First-principles data

- tetragonal Ba2ZnCu in P4/mmm: MS1 E_f 0.0 eV per atom
- trigonal Ca3S2Se in P-3m1, -3.6% biaxial strain in the (10-10) plane: r2SCAN strain energy per atom 25.73 meV per atom, mean in-plane stress σ∥ (positive = tensile) -4.877 GPa
- Cd3Hg2Zn3S8 in P3m1: RS-DDH calculated band gap 1.7 eV
- rhombohedral Sc2Co3Pt in R-3m: LAK electronic density of states near the Fermi level (within about 0.2 eV) 0.452 states/eV per atom, DOS spin polarization near EF -25.70 %, maximum local spin moment 1.745 Bohr magnetons
- monoclinic AgBa2Br5 in C2/c, on the lattice of AgPb2Br5: r2SCAN+rVV10+SOC calculated Eg^dir 2.810 eV
- rhombohedral GeSe in R-3m: LDA (remark: without LO-TO splitting) maximum zone-center phonon frequency (no LO-TO splitting) 253 1/cm; vs measured: GeSe (gamma, hexagonal layered, P63mc): highest zone-centre phonon = 269 cm⁻¹ (Raman spectroscopy)
- rhombohedral InGa3Te2Se2 in R3m, -1% biaxial strain in the (0001) plane: r2SCAN+D3(BJ) length of lattice vector a 3.935 Å, unit-cell parameter c 50.42 Å, density ρ 5.432 g/cm^3, average nearest-neighbour interatomic distance 2.549 Å, minimum distance from Se to its nearest neighbors 2.513 Å, distance from Se to its farthest first-shell neighbor 2.515 Å
- trigonal TiReSeTe3 in P3m1, on the lattice of TiZrSeTe3: HSE06 electronic density of states near the Fermi level (within about 0.2 eV) 0.288 states/eV per atom
- orthorhombic TiNb2VN4 in Pmm2: HISS electronic density of states near the Fermi level (within about 0.2 eV) 0.263 states/eV per atom
- hexagonal Mo3Rh2Co in P-6m2, at 4 GPa: r2SCAN net magnetic moment μ 0.2 μB/atom
- tetragonal LaZn5P in P4/mmm: BEEF-vdW mean atomic volume 21 A^3/atom
- Mg3BN3 in P4/mmm, -1.2% uniaxial strain along [110]: MS1 strain energy per atom 0.780 meV per atom, applied uniaxial stress (σ > 0 for tension) -1.780 GPa
- In5GaS8 in I-4, +1% uniaxial strain along [110]: LDA electronic density of states near the Fermi level (within about 0.4 eV) 0.258 states/eV per atom
- tetragonal NiCu6Zn in P4/mmm: r2SCAN intrinsic resistivity at 300 K 4 uOhm cm
- trigonal Zn6S4SeTe in P3m1: Stillinger-Weber (force field) GH 35.31 GPa, Young's modulus (Voigt–Reuss–Hill average) 94.74 GPa, C11 167.0 GPa, C12 84.79 GPa, C13 67.17 GPa, C33 133.9 GPa
- monoclinic Li5CuO4 in C2/m: r2SCAN lowest zone-centre optic mode frequency (negative when imaginary) 253.2 1/cm, average ε∞ 4.105, long-wavelength refractive index n∞ averaged over polarisation directions 2.026
- NaAl2BiO6 in R3: LDA mean atomic volume 10 A^3/atom
- tetragonal BaMg2Cu2 in I4/mmm: PBEsol lowest zone-centre optic mode frequency (negative when imaginary) 95.14 1/cm
- orthorhombic Cs3Au2I in Immm, -3% uniaxial strain along [001]: r2SCAN mean atomic volume 52 A^3/atom
- tetragonal In2Al2AsSb3 in P-4m2: r2SCAN C13 39.93 GPa, C33 77.24 GPa, C44 35.46 GPa, Poisson's ratio νH in the Hill approximation 0.273, empirically estimated Vickers hardness 4.290 GPa, longitudinal wave speed cL in a polycrystal 4.289 km/s
- monoclinic Pd3PtPb4 in Pm: PET-MAD-S 1.6 (machine-learned potential) (remark: without LO-TO splitting) maximum zone-center phonon frequency (no LO-TO splitting) 140 1/cm
- orthorhombic Sn2Cl3Br in Cmcm: HSE06 calculated band gap 3.6 eV
- In2PAs in C2/m: HISS+SOC electronic density of states near the Fermi level (within about 0.4 eV) 0.378 states/eV per atom
- trigonal Si3GeSn2 in P3m1, -1.5% biaxial strain in the (0001) plane: LDA electronic density of states near the Fermi level (within about 0.2 eV) 0.017 states/eV per atom